formula & space group & case & method & remark & result & expt. \\
\hline
Mg$_{6}$SSe$_{5}$ & C2/m & - & WC & doubtful: it includes the strain energy of another functional's geometry & ΔE$_{f}$ -1.31 eV per atom & - \\
Ag$_{5}$Cu$_{3}$ & P4/mmm & +1.5% [110] uniaxial strain, lateral dimensions fixed & LDA & - & density of states within about 0.2 eV of the Fermi energy 0.279 states/eV per atom & - \\
MgZn$_{2}$O$_{3}$ & Imm2 & - & PBEsol & - & theoretical direct gap E$_{g}$,dir 1.427 eV & MgZn2O3 (alloy, P63mc): band gap 3.99 eV (film, optical transmission) \\
CaTa2O6 & C2/m & - & PET-OMAD-S (machine-learned potential) & without LO-TO splitting & highest phonon wavenumber at q = 0 (without LO–TO splitting) 844 cm⁻¹ & - \\
SrZn$_{3}$O$_{4}$ & Pm$\bar{3}$m & - & MACE-MPA-0 (machine-learned potential) & - & cell volume per atom 12.3 Å³ per atom & - \\
Na2MgHgF6 & R3 & -0.5% uniaxial strain along [1-100] & PBEsol & - & theoretical direct gap E$_{g}$,dir 3.024 eV & - \\
cadmium diarsenide (CdAs$_{2}$) & I4$_{1}$22 & - & PBEsol & - & lowest ω$_{opt}$(Γ) (< 0 if imaginary) 49.84 cm⁻¹ & - \\
Ni$_{6}$InSb & P$\bar{6}$m2 & - & LDA & - & cell volume per atom 12.1 Å³ per atom & - \\
Ru2CoAl3 & P-3m1 & - & LDA & - & theoretical bandgap energy 0.00 eV & - \\
LiCo$_{2}$P$_{2}$ & I4/mmm & at the lattice parameters of MgCo$_{2}$P$_{2}$ & vdW-DF3-opt2 & - & density of states within about 0.2 eV of the Fermi energy 0.605 states/eV per atom & - \\
4H-Ag & P63/mmc & -2.4% uniaxial strain along [11-20] & r2SCAN & - & cell volume per atom 17.2 Å³ per atom & unstrained Ag (P63/mmc): volume 18.04 Å³/atom (diffraction) \\
LiMgTlO$_{3}$ & Imm2 & - & LDA & - & orientationally averaged effective hole mass (harmonic average) 1.536 m_e & - \\